DFT results

Q: What does r2SCAN meta-GGA give for a (100)-oriented YNi2B2C surface (space group I4/mmm, #139) (3.5 Å thick layer)?
A: The surface energy is 2.29 J/m2.

Q: What does r2SCANh+SOC give for TiPtS2Se2 (space group Pm, #6)?
A: The theoretical widest gap near the Fermi level is 1.020 eV and the theoretical gap between filled and empty levels is 1.020 eV.

Task: estimate the r2SCAN meta-GGA result for Mg5VO6 (space group C2/m, #12).
Answer: shortest distance between two atoms 2.075 Å

Q: What does HSE06 hybrid DFT give for Ga2Se3S2 (space group Cm, #8)?
A: The volume is 24.7 Å³/atom.

Task: estimate the EV93 result for As on the O site (AsO) in rock salt BaO (space group Fm-3m, #225) (1 out of 16).
Answer: net spin moment of the cell 0.996 μB and largest spin moment on one atom 0.304 μB

Q: What does r2SCAN meta-GGA give for Pt on the Ru site (PtRu) in L21 NbRu2Al (1 out of 16)?
A: The lattice constant a is 6.164 Å, the mean distance from the doped site to its 8 nearest neighbours is 2.700 Å and the change in volume per atom is 0.412 %.

Q: What does DFT (PBEsol) give for AgZn4 (space group Immm, #71)?
A: The volume is 14.6 Å³/atom.

Task: estimate the HSE06 hybrid DFT result for a neutral Zr vacancy (11-fold site) in Zr3Pd4Sb4 (space group P1) (33-atom cell, from the pure elements) (remark: doubtful: it includes the strain energy of another functional's geometry).
Answer: formation energy 3.34 eV

Q: What does DFT-LDA give for Sc3Cu3Se4S2 (space group Cm)?
A: The hole mass (harmonic mean over directions) is 0.387 m_e.

Task: estimate the PET-OMat-S (machine-learned potential) result for Pb substituting for In (next to 4 S) in In6Se3S5 (space group R3m) (1 in 12).
Answer: substitution energy -0.12 eV

Q: What does MS-PBEl give for a (101)-oriented YbPb surface (space group P4/mmm, #123) (8.3 Å thick layer)?
A: The work function is 3.45 eV.

Q: What does DFT (PBEsol) give for neutral interstitial H (H_i) in Gd2Si2O7 (space group C2/m, #12) (calculated in a cell of 33 atoms)?
A: The theoretical widest gap near the Fermi level is 3.900 eV and the theoretical gap between filled and empty levels is 0.000 eV.

Task: estimate the r2SCAN meta-GGA result for a neutral W vacancy in Ti2WSi2 (space group P4/mbm) (30-atom cell, from the pure elements).
Answer: formation energy 2.70 eV

Q: What does r2SCAN meta-GGA give for TlCoCl3 (space group P6_3/mmc, #194)?
A: The lattice constant a is 6.921 Å, the lattice constant c is 5.917 Å, the density is 5.002 g/cm³, the mean distance to the nearest neighbour is 2.640 Å and the shortest distance between two atoms is 2.435 Å.
Measurements on it find a = 6.907, c = 5.981 Å (X-ray powder photographs).

Q: What does optB88-vdW give for Ga on the Si site (GaSi) in ThSi2-type YSi2 (1 out of 36)?
A: The density of states within about 0.4 eV of the Fermi level is 0.428 states/eV per atom.

Task: estimate the r2SCAN meta-GGA result for a neutral Sc monovacancy (VSc) in Sc3NiGa3Si2 (space group P31m, #157) (calculated in a cell of 27 atoms).
Answer: density of states within about 0.4 eV of the Fermi level 0.375 states/eV per atom

Q: What does r2SCAN+rVV10 give for neutral Al on the Ni site (AlNi) in NiAgCu4Al2 (space group R3m, #160) (calculated in a cell of 32 atoms)?
A: The density of states within about 0.4 eV of the Fermi level is 0.293 states/eV per atom.

Q: What does r2SCAN meta-GGA give for YAuO2 (space group P63/mmc)?
A: The volume is 16.5 Å³/atom.

Q: What does mBJ give for C on the N site (CN) (next to 4 Hf and 1 N) in Hf2N2O (space group C2/m, #12) (8.33% C-doped)?
A: The theoretical gap between filled and empty levels is 1.629 eV.

Task: estimate the mBEEF result for a neutral Cu monovacancy (VCu) (next to 9 Cu, 2 La and 1 Ni) in LaNiCu11 (space group P-1, #2) (calculated in a cell of 26 atoms).
Answer: density of states within about 0.4 eV of the Fermi level 0.378 states/eV per atom

Task: estimate the DFT-LDA result for vanadium on the Mo site in 2H-MoSe2 (12.5% V-doped) (remark: doubtful).
Answer: net spin moment of the cell 0.009 μB and largest spin moment on one atom 0.002 μB

Task: estimate the DFT (PBEsol) result for a (101)-oriented Ca3La4 surface (space group I4/mmm, #139) (3.7 Å thick layer) (remark: doubtful: the cells may differ in a second way, such as a distortion that only some of them made, so their differences needn't come from the stated change).
Answer: density of states within about 0.2 eV of the Fermi level 1.766 states/eV per atom

Q: What does r2SCAN+rVV10 give for Sc2IrInO8 (space group Cmmm)?
A: The density of states within about 0.4 eV of the Fermi level is 0.411 states/eV per atom.

Task: estimate the MS-PBEl result for GdB4 (space group P4/mbm, #127).
Answer: density of states within about 0.4 eV of the Fermi level 0.131 states/eV per atom, spin polarisation near the Fermi level -18.74 % and largest spin moment on one atom 6.819 μB
Experimentally, GdB4 (P4/mbm) has an ordered moment of 7.14 μB (for Gd, give or take 0.17, at 2.2 K, by spherical neutron polarimetry, on a single crystal).